Simulation summary

## hexagonal LiScTa [P6_3/mmc]
PET-OMat-S (machine-learned potential) results
incompressibility: 68 GPa

## W2ZrC3 [P-3m1]
PET-MAD-S 1.6 (machine-learned potential) results
incompressibility: 287 GPa

## cubic GaAs [Pa-3], on the lattice of InAs
PBE results
incompressibility: 19 GPa
experiment: unstrained GaAs (zincblende, F-43m): bulk modulus = 74.8 GPa

## Sr2InSbO6 [P4/mmm]
r2SCAN results
incompressibility: 148 GPa

## C15 CaPd2
PET-MAD-S 1.6 (machine-learned potential) results
incompressibility: 100 GPa

## hexagonal InTe [P6_3/mmc]
PET-OMat-S+D3(BJ) (machine-learned potential) results
incompressibility: 25 GPa
experiment: InTe (I4/mcm): bulk modulus = 28.7 GPa (high-pressure diffraction)

## YGa2N3 [P-3m1]
PBE results
incompressibility: 176 GPa

## NaLiSe [P4/nmm]
PBEsol results
incompressibility: 30 GPa